DFT results

| formula | space group | case | theory | calculated energy gap [eV] | experimental value |
|---|---|---|---|---|---|
| Sr₂H₃Br | P3̄m1 | - | evGW0@r2SCAN | 4.17 | - |
| Ag₂ZnPbS₄ | I4̄ | - | HSE06 hybrid DFT | 0.84 | - |
| Na₃ClF₂ | P3̄m1 | - | r2SCAN+rVV10 | 4.62 | - |
| Cs₃Au₂I | Immm | on the lattice of Cs3Au2Br | GGA-PBEsol | 2.56 | - |
| LaRuCoAs₂ | I4̄m2 | on the lattice of SrRuCoAs2 | DFT-LDA | 0.00 | - |
| LiCuAl₂Te₄ | I4̄ | - | r2SCAN meta-GGA | 2.04 | - |
| LiCuSc₂S₄ | I4̄2m | - | HSE12 | 3.28 | - |
| Mg₂Zn₂S₃Te | Amm2 | -1.2% uniaxial strain along [010] | optB86b-vdW | 1.06 | - |
| Mg₂TiO₄ | Imma | - | GGA-PBEsol | 3.49 | - |
| Cd₃S₂Se | C2/c | - | HSE06 hybrid DFT | 0.74 | - |
| PbZn₃S₂Te₂ | R3m | on the lattice of CdZn3S2Te2 | optB86b-vdW | 0.58 | - |
| MoW₃ | P2/m | - | HSE06 hybrid DFT | 0.00 | - |
| Cu₃AsS₄ | P4̄3m | - | AM05 | 0.00 | Cu3AsS4 (Pmn21): band gap 1.24 eV |
| MgTe | F4̄3m | -1% uniaxial strain along [110] | DSH | 3.68 | unstrained MgTe (F-43m): band gap 3.6 eV |
| PdS₂Cl₆ | P1̄ | at 1 GPa | HSE12 | 3.46 | - |
| PdAuNiSn₂ | P3m1 | +0.5% biaxial strain in the (10-10) plane | MS-PBEl | 0.00 | - |